SmCrTeO6 [P-31c] was studied in HSE06 (remark: 4f levels left out), where its calculated smallest valence-to-conduction band separation at the same k-point equals 4.73 eV. Within r2SCAN, Ge2(CN2)N2 [Pc] is found to have a density ρ of 3.53 g/cc, an energy relative to competing phases of 122 meV/atom and an atomisation energy per atom of 4.92 eV atom⁻¹. Cr4OS5 [C2] was studied in r2SCAN, where its density ρ equals 4.10 g/cc, its energy relative to competing phases equals 126 meV/atom and its atomisation energy per atom equals 4.31 eV atom⁻¹. Within r2SCAN, RbLi2YF6 [P21/m] is found to have a total magnetic moment per atom of 0.00 μB per atom. Within r2SCAN, cubic perovskite SrCuO3 (remark: the magnetic order is undecided) is found to have a largest atomic magnetic moment of 0.12 Bohr magnetons, a Js of 0.07 T, a modulus of the electron spin polarization P(EF) of 48 % and an energy advantage of parallel spin alignment over the best alternative arrangement of 2 meV per magnetic atom. Th5Sn3B [P63/mcm] was studied in r2SCAN, where its density ρ equals 9.95 g/cc, its energy relative to competing phases equals -9 meV/atom, its atomisation energy per atom equals 5.68 eV atom⁻¹ and its density of states at the Fermi energy equals 0.77 per eV per atom. Within r2SCAN, KFeN2 [C2/c] is found to have a total magnetic moment per atom of 0.00 μB per atom. Li2FeBr4 [Cmmm] was studied in r2SCAN, where its formation energy per atom equals -1.30 eV atom⁻¹. KCo2SeS [I4mm] was studied in r2SCAN, where its formation energy per atom equals -0.67 eV atom⁻¹. copper metasilicate [Pmma] was studied in r2SCAN, where its total magnetic moment per atom equals 0.00 μB per atom. CuMnF4 [P2/c] was studied in a learned potential, on a structure that the potential relaxed and DFT didn't, where its mean atomic volume of the structure optimised with a machine-learned potential and not with DFT equals 13.38 Å^3/atom, its ΔEf with both energy and relaxation from an ML potential instead of DFT equals -2.364 eV atom⁻¹ and its energy relative to competing phases from a machine-learning potential, on a geometry optimized with the potential but not with DFT equals 56 meV/atom. monoclinic hafnium oxide was studied in DD-r2SCANH with spin-orbit coupling, where its calculated bandgap equals 6.54 eV. As measured, it has a band gap of 5.8 eV (monoclinic). The (0001) surface of TlNdS2 [R-3m] was studied in r2SCAN, where its γ_surf equals 0.18 J m-2. PtSnSe [Pca21] was studied in HSE06, where its calculated bandgap equals 0.65 eV. Within r2SCAN0, AcP3O9 [C2221] is found to have an atomic volume of 14.7 Å^3/atom. Within r2SCAN+rVV10, Tl2ReCl6 [Fm-3m] is found to have a density ρ of 5.81 g/cc, an energy relative to competing phases of -108 meV/atom and an atomisation energy per atom of 3.45 eV atom⁻¹. Cu(OH)F [P21/c] was studied in constrained RPA (on PBEsol's bands without spin), where its ion-to-ion electron-transfer cost over the orbitals' spread due to hopping equals 2.80, its cRPA U/W ratio of the frontier d bands equals 2.96 and its cRPA Hubbard U for the frontier d bands equals 2.9 eV. ZnPS3 [I41] was studied in r2SCAN, where its density ρ equals 1.41 g/cc, its energy relative to competing phases equals 92 meV/atom and its atomisation energy per atom equals 3.19 eV atom⁻¹. Measurements on ZnPS3 (monoclinic, C2/m) find a density of 3.18 g/cm³. Within HSE06, ordered Mg0.5Cd0.5Se [R3m] is found to have a calculated bandgap of 2.31 eV. Within r2SCAN+U, CsCoF4 [P-62m] is found to have a density ρ of 4.34 g/cc. BaAg2GeS4 [I-42m] (start: HSE06) was studied in G0W0@HSE06, where its smallest direct quasiparticle gap from G0W0 on top of HSE06 equals 2.67 eV and its difference between the lowest direct and fundamental band gaps (E_dir − Eg) from G₀W₀ on top of HSE06 equals 0.66 eV. CsPaF6 [P63/mmc] was studied in r2SCAN, where its density ρ equals 2.98 g/cc, its energy relative to competing phases equals 33 meV/atom and its atomisation energy per atom equals 5.38 eV atom⁻¹. K2Li2TiS4 [I-42m] was studied in r2SCAN+rVV10, where its formation energy per atom equals -1.52 eV atom⁻¹. ordered MnSe0.25S0.75 [P3m1] was studied in r2SCAN, where its total magnetic moment per atom equals 0.00 μB per atom. YRe2SiC [Cmcm] was studied in PBE, where its density ρ equals 10.62 g/cc, its energy relative to competing phases equals -23 meV/atom, its atomisation energy per atom equals 6.92 eV atom⁻¹ and its density of states at the Fermi energy equals 0.46 per eV per atom. Within r2SCAN, K2MnAsF [P4/nmm] is found to have a total magnetic moment per atom of 0.00 μB per atom. anti-K2NiF4-type Ca4Sb2O was studied in r2SCAN, where its atomic volume equals 25.5 Å^3/atom. Experimentally, it has a volume of 25.53 Å³/atom (diffraction). Within r2SCANh, Ba2EuNiTa2O9 [P-3m1] is found to have a largest atomic magnetic moment of 6.87 Bohr magnetons, a Js of 0.29 T and an energy advantage of parallel spin alignment over the best alternative arrangement of 0.0 meV per magnetic atom. otavite (cadmium carbonate) was studied in r2SCAN, where its density ρ equals 4.98 g/cc, its energy relative to competing phases equals -186 meV/atom and its atomisation energy per atom equals 4.95 eV atom⁻¹. Measurements on CdCO3 (R-3c) find a density of 5.026 g/cm³ (hexagonal). Within r2SCAN+U, Sr2La2CoW2O12 [R-3m] (remark: the magnetic order is undecided) is found to have a total magnetic moment per atom of 0.16 μB per atom. Within PBE, SrIr2P2 [P3221] is found to have an atomic volume of 18.9 Å^3/atom. NaCu2InI6 [Cm] was studied in r2SCAN+rVV10, where its atomic volume equals 32.8 Å^3/atom.